Task: estimate the revPBE result for MgSiP₂ (Pna2₁, no. 33).
Answer: computed band gap 1.89 eV
Experimentally, MgSiP2 (chalcopyrite, I-42d) has a band gap of 2.34 eV (UV-vis-NIR transmittance).

Task: estimate the PBE0@PBE result for quartz (SiO₂) (P3₂21, no. 154) (+1.6% biaxial strain parallel to (0001), zero out-of-plane strain).
Answer: computed band gap 8.19 eV
In experiments on unstrained SiO2 (P3121), the band gap is 8.6 eV (XPS valence edge plus core-level electron energy loss onset).

Task: estimate the vdW-DF-cx result for HfTaTi2Si4 (Pmm2) (remark: doubtful).
Answer: computed band gap 0.00 eV

Q: What does DFT-PBE give for Ta₂GeTe (Imm2, no. 44) ((010) in-plane biaxial strain of -3%)?
A: The computed band gap is 0.00 eV.

Q: What does DFT-PBE give for VAgK₂Se₄ (Fddd, no. 70) ((001) in-plane biaxial strain of -3%)?
A: The computed band gap is 0.96 eV.

Task: estimate the HSEsol result for Ba2SrHf3O9 (Pmm2).
Answer: computed band gap 5.14 eV

Q: What does DFT-PBE give for ZnSnO3 (C2/m)?
A: The computed band gap is 0.63 eV.
When ZnSnO3 (R-3) is measured, the optical gap is 3.7 eV (at an unstated temperature, by optical absorption).

Task: estimate the optB88-vdW result for CoCd₂MgO₄ (Cm, no. 8).
Answer: computed band gap 0.00 eV

Q: What does DFT-PBEsol give for AlSc₃ (P6₃/mmc, no. 194)?
A: The computed band gap is 0.00 eV.

Task: estimate the PBE+D3 result for Hg₂H (P-3m1, no. 164) (cell parameters taken from Ag₂H).
Answer: computed band gap 0.00 eV

Task: estimate the DFT (LDA) result for graphite (C) (P63/mmc) (-1.6% biaxial strain in the (0001) plane).
Answer: computed band gap 0.00 eV
Experiment gives unstrained C (graphite, P63/mmc) a band gap of 0.0 eV (0 K).

Task: estimate the DFT (LDA) result for Mn (I4/mmm, no. 139) (pressure: 6 GPa).
Answer: computed band gap 0.00 eV
When Mn (phase not stated) at ambient pressure is measured, the band gap is 0 eV (a metal, no gap).

Q: What does hybrid DFT (HSE06) give for a 2D sheet of SbInSe₂Te (cell parameters taken from SbGaSe₂Te)?
A: The computed band gap is 0.92 eV.

Q: What does DFT-PBE give for Co₆Nb₇ (R-3m, no. 166) (+4.5% biaxial strain parallel to (0001), zero out-of-plane strain)?
A: The computed band gap is 0.00 eV.

Q: What does DFT-PBEsol give for VTa₆SiC₄ (P-6m2, no. 187)?
A: The computed band gap is 0.00 eV.

Q: What does DFT-PBE give for Cd₂Pb₃S₄Se (R3m, no. 160)?
A: The computed band gap is 0.86 eV.

Task: estimate the PBEsol+D3(BJ) result for 8H-ZnS (P63mc) (-2% biaxial strain in the (0001) plane).
Answer: computed band gap 2.46 eV
Experimentally, unstrained ZnS (8H, P63mc) has a band gap of 3.83 eV.

Q: What does DFT (LDA) give for ordered Mg₀.₅Zn₀.₅O (Cm, no. 8)?
A: The computed band gap is 1.81 eV.
As measured, Mg0.5Zn0.5O (alloy) has a band gap of 4.5 eV (film).

Q: What does DFT (LDA) give for GaScO₃ (R32, no. 155) (+2.4% biaxial strain parallel to (0001), zero out-of-plane strain)?
A: The computed band gap is 3.07 eV.

Q: What does SCAN give for Hf2Si3C5 (R3m) (+3% biaxial strain in the (0001) plane)?
A: The computed band gap is 1.45 eV.

Q: What does DFT-PBE give for RuZr₆HfN₈ (P2/m, no. 10)?
A: The computed band gap is 0.00 eV.

Task: estimate the DFT (LDA) result for MgTi (P4/mmm, no. 123).
Answer: computed band gap 0.00 eV

Q: What does hybrid DFT (HSE06) give for GeSiN₂O (Cm, no. 8)?
A: The computed band gap is 5.30 eV.

Q: What does HSE06@PBE give for HfSiC₂ (R3m, no. 160) ((0001) in-plane biaxial strain of +1%)?
A: The computed band gap is 2.09 eV.